DFT results

Formula, Space group, Functional, Isotropic shear modulus [GPa], Polycrystalline elastic modulus E [GPa], Aggregate Poisson's ratio, C11 [GPa], C12 [GPa], C13 [GPa], lab value
gamma-Ge3N4, -, RPBE, 151, 362, 0.198, 328, 136, 136, "shear modulus = 141 GPa (γ, spinel, nanoindentation)"
B1 LiF, -, r2SCAN0, 61.2, 147, 0.201, 147, 49.2, 49.2, "shear modulus = 49 GPa, Young's modulus = 91 GPa, Poisson's ratio = 0.225, C11 = 114.4 GPa (single crystal, 293 K, ultrasonic), C12 = 42 GPa (cubic, single crystal, 298 K)"
OsNaO3, Pnma, BEEF-vdW, 90.3, 227, 0.255, 270, 72.2, 133, -
monazite-type CrPbO4, -, PBEsol, 21.0, 54.7, 0.302, 106, 17.7, 31.3, -
rock salt ZrN, -, PBE0, 165, 412, 0.251, 587, 121, 121, "shear modulus = 157 GPa (cubic rocksalt), Young's modulus = 510 GPa (fcc), Poisson's ratio = 0.25, C11 = 471 GPa (rock salt), C12 = 88 GPa (295 K, neutron scattering)"
hcp Cd, P63/mmc, HSE06+D3, 35.6, 90.0, 0.266, 145, 42.7, 43.4, "shear modulus = 25 GPa (hcp, 300 K, approximate), Young's modulus = 55 GPa (hcp, average), Poisson's ratio = 0.3 (polycrystal, 295 K), C11 = 110 GPa (hcp, single crystal, 298 K), C12 = 39.8 GPa (hcp, single crystal), C13 = 39.9 GPa (single crystal, 300 K)"
layered perovskite Sr2RuO4, I4/mmm, PBEsol, 67.9, 177, 0.306, 261, 148, 75.8, "shear modulus = 66.79 GPa (single crystal, 295 K), C11 = 232 GPa (single crystal, 300 K, resonant ultrasound spectroscopy), C12 = 106 GPa (single crystal, 300 K, resonant ultrasound spectroscopy), C13 = 85 GPa (tetragonal layered perovskite, single crystal, 4 K, resonant ultrasound spectroscopy)"
B2 FeTi, -, PBE, 98.6, 253, 0.282, 386, 97.1, 97.1, "C11 = 310 GPa (B2 (CsCl type), ultrasonic resonance and velocity), C12 = 86 GPa (B2 (CsCl type), ultrasonic resonance and velocity)"